| Formula | Space group | System | Method | Remark | Result | experiment |
|---|---|---|---|---|---|---|
| Ta2GaC | R3m | - | PET-OMAD-S (machine-learned potential) | without LO-TO splitting | highest zone-center phonon frequency 663 cm⁻¹ | - |
| monoclinic Sc3Tl2InTe6 | C2/m, monoclinic | - | BEEF-vdW | - | volume 32.9 Å³ per atom | - |
| Fe7Al2 | P-3m1 | +3.6% biaxial strain in the (0001) plane, other dimensions held | PBEsol | without LO-TO splitting | highest zone-center phonon frequency 345 cm⁻¹ | - |
| C54 TiSi2 | Fddd | - | r2SCAN | - | volume 14.0 Å³ per atom | volume 14.14 Å³/atom (diffraction) |
| rhombohedral SrAl2SnO6 | R3, rhombohedral | - | HSE06 | - | highest zone-centre vibration of the computed cell 756.1 cm⁻¹ | - |
| RuNiCuAl3 | P4mm | - | r2SCAN | - | lowest optical phonon at the zone centre (negative if imaginary) 128.7 cm⁻¹ | - |
| B11 TiAu | P4/nmm, tetragonal | ε_[001] = +2.4%, uniaxial | r²SCAN+SOC | - | volume 16.8 Å³ per atom | unstrained TiAu (Pm-3m): volume 17.23 Å³/atom (diffraction) |
| Ba3BeN2Se | P4/mmm | - | LDA | doubtful: the gap is so narrow that the bands may be crossed or inverted | theoretical band gap 0.06 eV | - |
| orthorhombic K3H2F | Immm, orthorhombic | - | HSE06 | - | lowest optical phonon at the zone centre (negative if imaginary) 90.88 cm⁻¹ | - |
| trigonal BaFeRuO6 | P312, trigonal | - | WC | doubtful: it includes the strain energy of another functional's geometry | formation energy -1.55 eV per atom | - |
| rhombohedral Ba3Lu4O9 | R3, rhombohedral | biaxially strained by +2.4% in the (10-10) plane | HSE06 | - | theoretical band gap 4.86 eV | unstrained Ba3Lu4O9 (R3): band gap 5.64 eV (powder, diffuse reflectance) |
| tetragonal Mg2Zn2SeTe3 | P-4m2, tetragonal | [100]–[001] shear strain: +2.25% | HSE06 | - | mean distance to the nearest neighbour 2.651 Å; shortest distance from Te to its first shell of neighbours 2.650 Å; longest distance from Te to its first shell of neighbours 2.778 Å | - |
| SrCuO2 | Cmcm | - | BEEF-vdW | - | net magnetic moment 0.18 μB per atom | - |
| tetragonal Ta2Mn | I4/mcm, tetragonal | - | PBEsol | - | longitudinal speed of sound in a polycrystal 4.357 km/s; transverse speed of sound in a polycrystal 1.736 km/s; elastic Debye temperature 234.8 K | - |
| monoclinic Cd4S3Te | Cm, monoclinic | - | Stillinger-Weber (force field) | - | shear modulus (Hill average) 33.55 GPa; Young's modulus (Hill average) 83.90 GPa; Poisson's ratio (Hill average) 0.250; longitudinal speed of sound in a polycrystal 4.405 km/s; transverse speed of sound in a polycrystal 2.542 km/s; elastic Debye temperature 280.4 K | - |
| Ca2LaFeO6 | Fm-3m | - | PBEsol | not the ground state | volume 13.5 Å³ per atom | - |
| tetragonal HfNi2Si3 | P-4m2, tetragonal | - | SevenNet-l3i5 (machine-learned potential) | - | lowest optical phonon at the zone centre (negative if imaginary) 111.2 cm⁻¹ | - |
| hexagonal TiCuAg | P63/mmc, hexagonal | - | r2SCAN | - | formation energy 0.03 eV per atom | - |
| trigonal Ga5AlPSb5 | P3m1, trigonal | fixed Ga5AlPAs5 cell | LDA | - | density of states within about 0.4 eV of the Fermi level 0.070 states/eV per atom | - |
| BeZn2CdS4 | P-42m | - | PBEsol | - | volume 19.1 Å³ per atom | - |
| monoclinic Sr2BiTaO6 | C2/m, monoclinic | - | MACE-MPA-0 (machine-learned potential) | - | volume 15.3 Å³ per atom | - |
| trigonal CaMgPd2Ga2 | P-3m1, trigonal | - | PBEsol | - | formation energy -0.68 eV per atom | - |
| Zr3RhPd2Al3 | P-62m | - | optB88-vdW | - | density of states within about 0.2 eV of the Fermi level 0.654 states/eV per atom | - |
| cubic Cr2Pt | Fd-3m, cubic | - | PBEsol | - | density 13.39 g/cm³; mean distance to the nearest neighbour 2.494 Å; lattice constant a 6.669 Å; mean distance from the Pt site to its 16 nearest neighbours 2.796 Å | - |